Computed values

We ran HSE12 on PtCu (P4mm) and found that its electronic density of states near the Fermi level (within about 0.2 eV) is 0.328 states/eV per atom.
We ran HSE06 on Ti₆SeO₅ (P-62m) (+2% equibiaxial strain in (10-10)) and found that its computed bandgap is 0.00 eV.
When W₂CoNi (Pmm2) is calculated with HSE06, the bulk modulus is 303 GPa.
We ran rVV10 on HfTaSe₂Te₂ (P2/m) and found that its volume is 26.9 Å^3/atom.
When Pd₂AgZn (P4/mmm) is calculated with MACE-MPA-0 (machine-learned potential), the bulk modulus is 120 GPa.
When TiZnBi (I4/mmm) (applied [110]–[001] shear of +1.8%) is calculated with OFR2, the electronic density of states near the Fermi level (within about 0.2 eV) is 0.616 states/eV per atom.
When LiInTe2 (P3m1) is calculated with RPA@r²SCAN, the formation enthalpy is -0.63 eV atom⁻¹.
When Lu₂NiZnSi₂ (Pmm2) is calculated with HSE06, the electronic density of states near the Fermi level (within about 0.2 eV) is 0.417 states/eV per atom.
When ordered CsK₀.₅Rb₀.₅Te (P-4m2) is calculated with PBEsol, the volume is 52.3 Å^3/atom.
When Cu₂HgPbSSe₃ (Cm) (same cell size and shape as Cu₂HgGeSSe₃) is calculated with r2SCAN, the average distance from each atom to its closest neighbor is 2.336 Å and the mean distance d_avg of the 4 nearest atoms from the Pb site is 2.612 Å.
In experiments on unstrained CuC2NH2Br (P-1), the volume is 13.89 Å³/atom (120 K, diffraction). When CuC₂NH₂Br (P-1) (+2.4% equibiaxial strain in (010)) is calculated with rev-vdW-DF2, the volume is 13.8 Å^3/atom.
We ran PBEsol on PdPtGe (P6₃mc) (remark: without LO-TO splitting) and found that its highest Γ-point phonon frequency is 233 cm^-1.
We ran r2SCAN on ZrInSe (P4/nmm) (remark: without LO-TO splitting) and found that its highest Γ-point phonon frequency is 216 cm^-1.
When InGa3Al2As6 (Pmm2) is calculated with r2SCAN, the D_calc is 4.833 g/cm³, the average distance from each atom to its closest neighbor is 2.468 Å, the unit cell dimension a is 4.061 Å, the cell length b is 12.20 Å, the c-axis lattice parameter is 5.740 Å and the mean distance d_avg of the 4 nearest atoms from the As site is 2.489 Å.
When Ga3Al5As4Sb4 (R3m) is calculated with PET-OMAD-S (machine-learned potential), the bulk modulus is 56 GPa.
When A15 Ti₃Pt (-2% equibiaxial strain in (111)) is calculated with PET-OMAD-S (machine-learned potential), the energy difference ΔE with respect to the unstrained lattice is 11.16 meV atom⁻¹ and the ⟨σ_∥⟩ (tension positive) is -5.961 GPa.